Simulation summary

We ran optB86b-vdW on Ti₂CS MAX phase and found that its V/N is 12.3 A^3/atom. When it is measured, the volume is 12.49 Å³/atom (diffraction).
We ran B3LYP on antimony selenide iodide (Pnma, No. 62) (remark: it relaxed far from the starting structure) and found that its unit cell dimension a is 10.140 Å, its b lattice parameter is 4.286 Å and its unit-cell edge length c is 12.522 Å. Experiment gives it a = 8.708, b = 4.131, c = 10.422 Å (on the paper's own axes).
When rock-salt lanthanum monoselenide (Fm3̄m, No. 225) is calculated with rVV10, the V/N is 29.2 A^3/atom. Measurements on it find a volume of 27.65 Å³/atom (diffraction).
We ran rVV10 on AlB2-type magnesium diboride (remark: the same as without the splitting, since it is a metal in rVV10) and found that its maximum phonon frequency at Γ with the non-analytical term correction is 684 cm-1.
When perovskite YTiO3 (Pnma) is calculated with HSE06+D3, the ΔH_f is -3.51 eV per atom.
We ran rev-vdW-DF2 on Pd₃Lu (Pm3̄m, No. 221) and found that its ΔH_f is -0.90 eV per atom.
When chalcostibite copper antimony disulphide (Pnma, No. 62) (after r2SCAN+rVV10 structural relaxation) is calculated with r2SCANh, the calculated VBM–CBM gap is 1.58 eV. Experiment gives CuSbS2 (Pnma) an optical gap of 1.4 eV (taken as an indirect edge, at an unstated temperature, by diffuse reflectance, on a powder).
When rhombohedral Sb2Te3 (R-3m) is calculated with BLYP (remark: it relaxed far from the starting structure), the ΔH_f is -0.10 eV per atom. Measurements on it find a formation enthalpy of -56.5 kJ/mol (rhombohedral, 298 K).
When BaMn2P2 (I4/mmm) is calculated with revPBE+D3, the magnetic moment is 0.58 μB/atom.
When ferroelectric LN (R3c, No. 161) is calculated with HSE06+D3, the bulk elastic modulus is 130 GPa. In the lab, it shows a bulk modulus of 112 GPa.
When Cs3Cu2I5 (Pnma) is calculated with B3LYP, the calculated VBM–CBM gap is 3.89 eV. As measured, it has an optical gap of 4.25 eV (as the lowest-energy peak, at 10 K, by photoluminescence excitation spectroscopy, on a single crystal).
We ran BEEF-vdW on kesterite CZGSe and found that its unit cell dimension a is 5.726 Å and its unit-cell edge length c is 11.343 Å. When it is measured, a = 5.61 Å (X-ray diffraction).
When barium diazide (P2₁/m, No. 11) is calculated with r2SCAN+rVV10, the ε_s is 6.7. As measured, it has a static permittivity of 7.7.
When Cd4P2I3 (Pbca) is calculated with PBE+D3, the V/N is 28.6 A^3/atom. Experiment gives it a volume of 28.83 Å³/atom (diffraction).
We ran revTPSS on beta-cadmium tellurite (Pnma, No. 62) and found that its unit cell dimension a is 7.396 Å, its b lattice parameter is 14.563 Å and its unit-cell edge length c is 11.077 Å. As measured, it has a = 7.458, b = 14.522, c = 11.046 Å (293 K, diffraction, on the paper's own axes).
When orthorhombic La-4310 (Cmce, No. 64) is calculated with vdW-DF3-opt2, the V/N is 12.0 A^3/atom. Experimentally, it has a volume of 12.16 Å³/atom (diffraction).
When cubic CsSnCl3 (Pm-3m) is calculated with PBE0, the unit cell dimension a is 5.603 Å. As measured, it has a = 5.589 Å (powder XRD).
We ran GGA-PBEsol on scheelite-type barium tungsten oxide and found that its high-frequency dielectric constant ε_∞ is 3.55.
We ran GGA-PBE on antifluorite dilithium selenide and found that its ΔH_f is -1.27 eV per atom. As measured, it has a formation enthalpy of -425.8 kJ/mol (electrochemistry and calorimetry).
When LMP (Pnma, No. 62) is calculated with RPBE (remark: of the electrons alone, at long wavelengths), the n is 1.78 and the optical anisotropy Δn is 0.0379. In the lab, it shows a refractive index of 1.669 (lithiophilite, olivine type, at 589 nm, least principal value, natural mineral) and a size of the birefringence of 0.01 (lithiophilite, single crystal, at 589 nm).
When β-pyrochlore Os₂KO₆ is calculated with r2SCAN+D3 (remark: in its own antiferromagnetic order), the magnetic moment is 0.00 μB/atom.
When B1 magnesia is calculated with revTPSS (remark: without LO-TO splitting), the highest-frequency Γ mode without LO–TO splitting is 392 cm-1. Experimentally, it has a highest zone-centre phonon of 396 cm⁻¹ (rocksalt, single crystal, 300 K, infrared spectroscopic ellipsometry).
When L21 InTiPd₂ is calculated with SCAN, the V/N is 16.2 A^3/atom.
When B1 cerium mononitride is calculated with PBE0, the ΔH_f is -1.54 eV per atom. When it is measured, the formation enthalpy is -78.2 kcal/mol (298 K).